{"compound": "ordered AlP0.25As0.5Sb0.25", "space_group": "I-42m", "system": "uniaxial strain ∥ [100]: +3%, transverse dimensions constant", "method": "HSE06 hybrid DFT", "calculated smallest direct gap [eV]": 1.763, "energy relative to the unstrained cell [meV/atom]": 7.227, "uniaxial stress, positive in tension [GPa]": 3.299}
{"compound": "AlB2PAs2", "space_group": "Imm2", "system": "under 5 GPa", "method": "DFT (PBEsol)", "lowest optical phonon at the zone centre (negative if imaginary) [cm⁻¹]": 133.7, "mean lattice thermal conductivity at 300 K [W/(m K)]": 104.2, "mean lattice thermal conductivity at 300 K with a single isotope of each element [W/(m K)]": 105.1}
{"compound": "V2W2C3", "space_group": "Imm2", "method": "DFT (PBEsol)", "formation energy [eV per atom]": -0.28}
{"compound": "K3H2F", "space_group": "I4/mmm", "method": "DFT (PBEsol)", "elastic constant C13 [GPa]": 8.09, "elastic constant C33 [GPa]": 41.77, "elastic constant C44 [GPa]": 11.30, "Poisson's ratio (Hill average)": 0.221, "longitudinal speed of sound in a polycrystal [km/s]": 4.444, "transverse speed of sound in a polycrystal [km/s]": 2.660}
{"compound": "PtTeSe", "space_group": "P3m1", "method": "HSE06 hybrid DFT", "density of states within about 0.2 eV of the Fermi level [states/eV per atom]": 0.206, "mean Fermi velocity [10⁵ m/s]": 4.531}
{"compound": "ordered Ge0.25Sn0.5Si0.25", "space_group": "Cm", "method": "SOGGA", "calculated band gap [eV]": 0.00}
{"compound": "CaCdOTe", "space_group": "P6_3mc", "method": "MACE-MPA-0+D3(BJ) (machine-learned potential)", "volume [Å³ per atom]": 23.2}
{"compound": "Cs3Rb2CuSb2", "space_group": "R-3m", "method": "HISS", "calculated smallest direct gap [eV]": 2.103}
{"compound": "CuPd2In3", "space_group": "P-3m1", "method": "SevenNet-0 (machine-learned potential)", "bulk modulus [GPa]": 109}
{"compound": "BeMgCd2Te4", "space_group": "P-42m", "system": "biaxially strained by -0.8% in the (001) plane", "method": "DD-r2SCANH", "calculated smallest direct gap [eV]": 2.737}
{"compound": "Mg2AsPSe6", "space_group": "R3", "method": "rVV10", "formation energy [eV per atom]": -0.52}
{"compound": "AlN", "space_group": "R3m", "method": "HSE06 hybrid DFT", "calculated smallest direct gap [eV]": 5.611, "measured": "AlN (F-43m): smallest direct gap 5.93 eV (film, spectroscopic ellipsometry)"}
{"compound": "InGa3Sb2As2", "space_group": "Pm", "method": "r2SCAN meta-GGA", "volume [Å³ per atom]": 27.2}
{"compound": "Ag2HgSiTe4", "space_group": "I-42m", "method": "PET-OMat-S (machine-learned potential)", "bulk modulus [GPa]": 38}
{"compound": "hcp Ga", "space_group": "P63/mmc", "method": "AM05", "volume [Å³ per atom]": 17.9, "measured": "Ga (Cmcm): volume 18.63 Å³/atom (220 K, diffraction)"}
{"compound": "VN", "space_group": "P-62m", "method": "PBEsol+DMFT", "largest lasting moment of a d shell in the paramagnet [μB]": 0.096, "largest instantaneous moment of a d shell [μB]": 1.691, "mass enhancement of the quasiparticles": 1.249}
{"compound": "Cs2LiAlCl6", "space_group": "Fm-3m", "method": "TASK", "calculated band gap [eV]": 6.44}
{"compound": "cubic antiperovskite Ca3GeO", "space_group": "Pm-3m", "system": "uniaxial strain ε = +0.75% along [001]", "method": "r2SCAN meta-GGA", "volume [Å³ per atom]": 20.9, "measured": "unstrained Ca3GeO (Pm-3m): volume 21.14 Å³/atom (diffraction)"}
{"compound": "BaCdAgGe2", "space_group": "I-4m2", "method": "PET-OMAD-S (machine-learned potential)", "lowest optical phonon at the zone centre (negative if imaginary) [cm⁻¹]": 40.87}
{"compound": "InGaAl4Te6", "space_group": "Cm", "method": "HSE06+D3(BJ)", "formation energy [eV per atom]": -0.39}
{"compound": "HfTiZn", "space_group": "P4/nmm", "method": "r2SCAN meta-GGA", "remark": "without LO-TO splitting", "highest zone-center phonon [cm⁻¹]": 246}
{"compound": "Mg3Sc4Ir", "space_group": "P4/mmm", "method": "HSE06 hybrid DFT", "remark": "doubtful", "magnetic moment [μB per atom]": 0.02}
{"compound": "ordered TiTa0.5Nb0.5Cu4", "space_group": "C2/m", "system": "biaxially strained by +1% in the (010) plane", "method": "r2SCAN meta-GGA", "lowest optical phonon at the zone centre (negative if imaginary) [cm⁻¹]": 81.10}
{"compound": "Na2GeBr2Cl2", "space_group": "Cmmm", "method": "PBE0", "calculated band gap [eV]": 4.38}
{"compound": "Hf2TaInC", "space_group": "P4/mmm", "method": "DFT-LDA", "formation energy [eV per atom]": -0.41}
{"compound": "NbMoAgAl5", "space_group": "Pmm2", "method": "WC", "density of states within about 0.2 eV of the Fermi level [states/eV per atom]": 0.344}
{"compound": "YSn3Sb4", "space_group": "Pm-3m", "method": "DFT (PBEsol)", "bulk modulus [GPa]": 59}
{"compound": "MgYPd4", "space_group": "F-43m", "method": "HSE06 hybrid DFT", "density of states within about 0.2 eV of the Fermi level [states/eV per atom]": 0.328, "shear modulus (Hill average) [GPa]": 46.79, "Young's modulus (Hill average) [GPa]": 124.7, "elastic constant C11 [GPa]": 172.0, "elastic constant C12 [GPa]": 99.56, "elastic constant C44 [GPa]": 55.52}
{"compound": "MgRh5", "space_group": "R32", "method": "HSE12s", "volume [Å³ per atom]": 13.7}
{"compound": "CdSnAsSb", "space_group": "I212121", "method": "DFT (PBEsol)", "bulk modulus [GPa]": 48}
{"compound": "CaO", "system": "biaxially strained by +2% in the (110) plane", "method": "PBEsol0", "volume [Å³ per atom]": 13.9, "measured": "unstrained CaO (Fm-3m): volume 13.94 Å³/atom (298 K, diffraction)"}
{"compound": "K4NiSb2S8", "space_group": "P-1", "method": "DFT (PBEsol)", "calculated smallest direct gap [eV]": 0.920}